When PtNi3Ti4Ge4 in P-43m is calculated with HSE06, the calculated band gap is 0.5 eV.
When Li3N in Pm-3m (+3% uniaxial deformation along [001]) is calculated with HSE06, the calculated band gap is 1.6 eV. Experiment gives unstrained Li3N (P6/mmm) a band gap of 2.2 eV (300 K).
We ran SCAN+rVV10 on CuCs2Cl in Cmcm (keeping the Cs2AgCl lattice) and found that its calculated band gap is 0.0 eV.
When GaNH2 in P3m1 is calculated with HLE16, the calculated band gap is 4.7 eV.
When InS in R3m is calculated with HSEsol, the calculated band gap is 1.6 eV. Experiment gives InS (orthorhombic, Pnnm) a band gap of 1.9 eV.
We ran HISS on Pt2Mo in Immm (+1.6% biaxial strain in (100), no Poisson relaxation) and found that its calculated band gap is 0.0 eV.
We ran HISS on ZnSc2GeN4 in I-4 and found that its calculated band gap is 4.5 eV.
When MoNb2Ta in Immm is calculated with PBEsol, the calculated band gap is 0.0 eV.
We ran HISS on Al2GaCo in Cmcm and found that its calculated band gap is 0.0 eV.
We ran SCAN+rVV10 on ZrBi2SrO6 in R-3 (keeping the CaBi2ZrO6 lattice) and found that its calculated band gap is 2.5 eV.
When GaIn2N3 in P-3m1 (+2% biaxial strain in (0001), no Poisson relaxation) is calculated with GLLB-SC, the calculated band gap is 0.6 eV.
When SnGeC in F222 is calculated with WC, the calculated band gap is 0.0 eV.
When ordered Ba0.5Ca0.5Ge2Se5 in P1 is calculated with HSE06, the calculated band gap is 1.1 eV.
We ran PBEsol0+SOC on Zn3Hg2Be2Te7 in R3m and found that its calculated band gap is 1.8 eV.
When PdAu2In in I-4m2 is calculated with HSE06, the calculated band gap is 0.0 eV.
We ran HSE06 on RhMgSi in P-62m (keeping the MgRhGa lattice) and found that its calculated band gap is 0.0 eV.
When BiCuSe2 in R3m is calculated with PBE0 (remark: doubtful), the calculated band gap is 1.3 eV.
When PdRb2ClF2Br in Amm2 is calculated with DD-RSH-CAM, the calculated band gap is 5.8 eV.
We ran PBEsol on ZnHfCd in I4mm and found that its calculated band gap is 0.0 eV.
When VSi3C4 in Cm is calculated with optB88-vdW, the calculated band gap is 0.0 eV.
We ran HSE06+D3(BJ) on Sn3STe3Se2 in P1 and found that its calculated band gap is 0.0 eV.
We ran HSE06 on B8 BaO ((10-10) biaxial strain, ε = -1%) and found that its calculated band gap is 3.8 eV. Experimentally, unstrained BaO (Fm-3m) has a band gap of 4.2 eV (single crystal).
We ran HSE06 on In2O3 in R-3 (sheared by +2.25% between the [11-20] and [1-100] axes) and found that its calculated band gap is 2.7 eV. Measurements on unstrained In2O3 (Ia-3) find a band gap of 2.93 eV (single crystal, photoelectron spectroscopy).
When KSePS in Cc (keeping the KSeAsS lattice) is calculated with GW (G0W0 from r²SCAN), the calculated band gap is 3.1 eV.
When half-Heusler HfCoBi in F-43m is calculated with r2SCAN, the calculated band gap is 1.1 eV.
When ordered MoS1.5Se0.5 in P3m1 is calculated with rev-vdW-DF2, the calculated band gap is 0.8 eV. In the lab, MoS1.5Se0.5 (alloy, P63/mmc) shows an optical gap of 1.79 eV (1 layer, photoluminescence).
We ran HSE12 on AuPt5 in P4/mmm ((001) biaxial strain, ε = -2.4%) and found that its calculated band gap is 0.0 eV.
We ran HISS on PdFe4Zr in F-43m and found that its calculated band gap is 0.0 eV.
We ran r²SCAN-L on Zr2LaSrO6 in I-42m and found that its calculated band gap is 0.0 eV.
When Nb2BaO6 in Pbam is calculated with PBE0-1/3, the calculated band gap is 5.7 eV. Experimentally, Nb2BaO6 (C2221) has a band gap of 3.77 eV (powder, diffuse reflectance).
We ran HSE06 on B5N4Sb in I-4 and found that its calculated band gap is 3.6 eV.
We ran mBEEF on chernovite-(Y) (YAsO4) and found that its calculated band gap is 4.7 eV.